Calculations on LiCu3O2 in P2 with HSE06 yield a calculated direct gap Eg,dir of 2.581 eV.
Calculations on Sc2InAlN4 in Cm with evGW0@PBEsol yield a calculated direct gap Eg,dir of 2.853 eV.
Calculations on AgAlCl3Br in P1 with evGW0@r²SCAN yield a calculated direct gap Eg,dir of 6.635 eV.
Calculations on Sn2Ge2SSe3 in R3m (-0.75% uniaxial strain along [11-20]) with HSE06 yield a calculated direct gap Eg,dir of 0.469 eV, an E_strained − E_unstrained of 0.233 meV atom⁻¹ and an axial stress under uniaxial loading (tensile positive) of -0.394 GPa.
Calculations on AcLaTl2Se2S2 in P2/m with HSE06 yield a calculated direct gap Eg,dir of 2.683 eV.
With r²SCANh, we obtain for Ga4PAs2Sb in I-4 a calculated direct gap Eg,dir of 1.292 eV.
With HSE06, we obtain for RbScGeCl6 in P312 (-1.5% biaxial strain in the (10-10) plane) a calculated direct gap Eg,dir of 4.441 eV, an E_strained − E_unstrained of 0.677 meV atom⁻¹ and an average in-plane stress (σxx + σyy)/2 (tensile > 0) of -0.231 GPa.
Calculations on 4H-gallium selenide (+2% uniaxial strain along [1-100], other dimensions held) with HSE06+D3(BJ) yield a calculated direct gap Eg,dir of 1.644 eV. Measurements on GaSe (P63mc) find a band gap of 3.0 eV (film, 2 layers, 77 K, scanning tunnelling spectroscopy).
Calculations on NaSr2InI2Br4 in P1 (at 0.5 GPa) with HSE06 yield a calculated direct gap Eg,dir of 4.123 eV.
Calculations on ZnGa2Se4 in P-42m with PBEsol yield a calculated direct gap Eg,dir of 1.213 eV. In experiments on ZnGa2Se4 (defective stannite, I-42m), the band gap is 2.32 eV (single crystal, 298 K, optical absorption).
Calculations on tin disulfide (SnS2) in R-3m (on the lattice of ZrS2) with r²SCANh yield a calculated direct gap Eg,dir of 2.136 eV. As measured, unstrained SnS2 (P-3m1) has a smallest direct gap of 2.88 eV (optical measurement).
Calculations on ScGa4N5 in I4/m with HSE06 yield a calculated direct gap Eg,dir of 3.246 eV.
Calculations on LaBi2O4Br in P4/mmm (on the lattice of YBi2O4Br) with HSE06 yield a calculated direct gap Eg,dir of 2.929 eV.
With optB88-vdW, we obtain for filled beta-cristobalite-type CsTaN2 a calculated direct gap Eg,dir of 2.072 eV. In the lab, it shows a band gap of 2.2 eV (powder, diffuse reflectance).
Calculations on ScInS3 in P21/m (+1.5% uniaxial strain along [010]) with optB86b-vdW yield a calculated direct gap Eg,dir of 1.762 eV.
With r2SCAN, we obtain for AlB2P2As in I-4m2 (-1.5% biaxial strain in the (100) plane) a calculated direct gap Eg,dir of 0.702 eV.